First-principles data

| compound | space group | case | theory | remark | result | measured |
|---|---|---|---|---|---|---|
| monoclinic S (elemental sulfur) | #15 | - | r²SCAN+D3(BJ) | - | lattice parameter along the a axis 19.21 Å; lattice constant b 9.461 Å; c-axis lattice parameter 8.788 Å; theoretical density 2.171 g/cm³; average nearest-neighbor distance 2.048 Å; angle between the a and c axes of the conventional cell 100.8 degrees | S (phase not stated): density 2 g/cm³ (293 K, lower of two allotrope values) |
| tetragonal Sc4ZrFe5 | #123 | pressure: 6 GPa | r²SCAN | - | lattice parameter along the a axis 3.184 Å; c-axis lattice parameter 15.07 Å; theoretical density 5.980 g/cm³; average nearest-neighbor distance 2.682 Å | - |
| In3GaTe3Se | Cm | +0.75% uniaxial strain along [010] | r²SCAN | - | lattice parameter along the a axis 14.22 Å; lattice constant b 4.338 Å; c-axis lattice parameter 7.401 Å; theoretical density 6.482 g/cm³; average nearest-neighbor distance 2.950 Å; minimum first-shell distance around Se 2.899 Å | - |
| Mn6CO2 | P-31m | at 10 GPa | GGA-PBEsol | - | lattice parameter along the a axis 4.730 Å; c-axis lattice parameter 4.363 Å; theoretical density 7.338 g/cm³; average nearest-neighbor distance 1.898 Å; mean distance d_avg of the 6 nearest atoms from the O site 1.955 Å | - |
| Fe6InGe | P4/mmm | - | GGA-PBEsol | - | lattice parameter along the a axis 3.692 Å; c-axis lattice parameter 7.252 Å; theoretical density 8.777 g/cm³; average nearest-neighbor distance 2.545 Å; minimum first-shell distance around Fe 2.523 Å; distance from iron to the furthest atom in its first coordination sphere 2.654 Å | - |
| trigonal Cd2Hg4S3Se3 | #156 | biaxial ε_∥ = +2.4%, (0001) plane | r²SCAN | - | lattice parameter along the a axis 4.380 Å; c-axis lattice parameter 20.49 Å; theoretical density 6.634 g/cm³; average nearest-neighbor distance 2.609 Å; minimum first-shell distance around Hg 2.586 Å; distance from mercury to the furthest atom in its first coordination sphere 2.696 Å | - |
| rhombohedral FeCo2Ni2 | #160 | biaxial ε_∥ = +0.75%, (0001) plane | GGA-PBEsol | - | lattice parameter along the a axis 2.468 Å; c-axis lattice parameter 30.27 Å; theoretical density 9.079 g/cm³; average nearest-neighbor distance 2.460 Å; minimum first-shell distance around Fe 2.468 Å; distance from iron to the furthest atom in its first coordination sphere 2.499 Å | - |
| monoclinic C12Cl8N4S2 | #12 | pressure: 2 GPa | HSE06+D3 | - | lattice parameter along the a axis 9.745 Å; lattice constant b 6.412 Å; c-axis lattice parameter 12.90 Å; theoretical density 2.259 g/cm³; average nearest-neighbor distance 1.482 Å; minimum first-shell distance around N 1.296 Å | - |
| tetragonal Sc5Co4Pd | #123 | biaxial ε_∥ = -3%, (001) plane | r²SCAN | - | lattice parameter along the a axis 3.000 Å; c-axis lattice parameter 16.64 Å; theoretical density 6.288 g/cm³; average nearest-neighbor distance 2.671 Å; minimum first-shell distance around Pd 2.858 Å; distance from palladium to the furthest atom in its first coordination sphere 3.498 Å | - |
| monoclinic TiMo4 | #12 | biaxial ε_∥ = +3%, (010) plane | r²SCAN | - | lattice parameter along the a axis 13.27 Å; lattice constant b 4.302 Å; c-axis lattice parameter 2.859 Å; theoretical density 8.868 g/cm³; average nearest-neighbor distance 2.673 Å; minimum first-shell distance around Ti 2.723 Å | - |
| cubic Pt6GaSn | #225 | - | r²SCAN | - | lattice parameter along the a axis 7.945 Å; theoretical density 18.00 g/cm³; average nearest-neighbor distance 2.809 Å; minimum first-shell distance around Pt 2.809 Å; distance from platinum to the furthest atom in its first coordination sphere 2.809 Å | - |
| Si6CSn4Ge | P1 | at 6 GPa | r²SCAN | - | lattice parameter along the a axis 5.507 Å; lattice constant b 6.738 Å; c-axis lattice parameter 7.845 Å; theoretical density 4.792 g/cm³; average nearest-neighbor distance 2.233 Å; minimum first-shell distance around Si 1.924 Å | - |
| Ag2NiRhAl2 | P4mm | at 5 GPa | r²SCAN | - | lattice parameter along the a axis 2.912 Å; c-axis lattice parameter 19.69 Å; theoretical density 8.575 g/cm³; average nearest-neighbor distance 2.572 Å; mean first-shell distance at the Ag site 2.838 Å | - |
| Fe5Co2Ni | Cmm2 | -2% uniaxial strain along [100] | GGA-PBEsol | - | lattice parameter along the a axis 2.754 Å; lattice constant b 3.961 Å; c-axis lattice parameter 15.88 Å; theoretical density 8.736 g/cm³; average nearest-neighbor distance 2.408 Å; minimum first-shell distance around Fe 2.403 Å | - |
| tetragonal PuSe2 (plutonium diselenide) | #129 | biaxial ε_∥ = +1.5%, (001) plane | GGA-PBEsol | - | lattice parameter along the a axis 4.100 Å; c-axis lattice parameter 7.986 Å; theoretical density 9.944 g/cm³; average nearest-neighbor distance 2.912 Å; minimum first-shell distance around Se 2.899 Å; distance from selenium to the furthest atom in its first coordination sphere 3.010 Å | - |
| tetragonal ordered Zr0.5Ti0.5PdSi | #115 | P-4m2 ordering, 33% unlike pairs | r²SCAN | - | lattice parameter along the a axis 4.411 Å; c-axis lattice parameter 5.706 Å; theoretical density 6.105 g/cm³; average nearest-neighbor distance 2.608 Å | - |
| MnCoNi2 | C2/m | - | GGA-PBEsol | - | lattice parameter along the a axis 8.267 Å; lattice constant b 2.511 Å; c-axis lattice parameter 4.222 Å; theoretical density 8.919 g/cm³; average nearest-neighbor distance 2.440 Å; angle between the a and c axes of the conventional cell 100.8 degrees | - |
| orthorhombic V5Mn6Si | #65 | - | r²SCAN | doubtful | lattice parameter along the a axis 4.211 Å; lattice constant b 12.64 Å; c-axis lattice parameter 5.965 Å; theoretical density 6.406 g/cm³; average nearest-neighbor distance 2.566 Å | - |
| orthorhombic perovskite calcium zirconium trioxide | - | pressure: 4 GPa | HSE | - | lattice parameter along the a axis 5.726 Å; lattice constant b 7.947 Å; c-axis lattice parameter 5.536 Å; theoretical density 4.728 g/cm³; average nearest-neighbor distance 2.127 Å; minimum first-shell distance around O 2.080 Å | CaZrO3 (Pnma): a = 5.759, b = 8.007, c = 5.583 Å (diffraction, on the paper's own axes); CaZrO3 (perovskite type, Pnma) at ambient pressure: density 4.621 g/cm³ (X-ray cell volume) |
| rhombohedral Ga4N3P | #160 | pressure: 4 GPa | r²SCAN | - | lattice parameter along the a axis 3.309 Å; c-axis lattice parameter 33.02 Å; theoretical density 5.598 g/cm³; average nearest-neighbor distance 1.981 Å; minimum first-shell distance around N 1.933 Å; distance from nitrogen to the furthest atom in its first coordination sphere 2.001 Å | - |
| Ga4Al4Se7S | P3m1 | at 3 GPa | HSE06+D3 | - | lattice parameter along the a axis 3.665 Å; c-axis lattice parameter 31.04 Å; theoretical density 4.468 g/cm³; average nearest-neighbor distance 2.407 Å; minimum first-shell distance around Se 2.408 Å; distance from selenium to the furthest atom in its first coordination sphere 2.427 Å | - |
| Ba2BiBr | R-3m | - | HSE | - | lattice parameter along the a axis 5.067 Å; c-axis lattice parameter 23.68 Å; theoretical density 5.332 g/cm³; average nearest-neighbor distance 3.493 Å; minimum first-shell distance around Ba 3.457 Å; distance from barium to the furthest atom in its first coordination sphere 3.604 Å | - |
| monoclinic W3Mo2Ru3 | #6 | pressure: 20 GPa | r²SCAN | - | lattice parameter along the a axis 5.375 Å; lattice constant b 4.336 Å; c-axis lattice parameter 5.374 Å; theoretical density 15.23 g/cm³; average nearest-neighbor distance 2.603 Å; minimum first-shell distance around W 2.574 Å | - |
| Ag2N2C2SO | Pm | - | rev-vdW-DF2 | - | lattice parameter along the a axis 3.630 Å; lattice constant b 6.564 Å; c-axis lattice parameter 5.778 Å; theoretical density 3.810 g/cm³; average nearest-neighbor distance 1.477 Å; angle between the a and c axes of the conventional cell 90.63 degrees | - |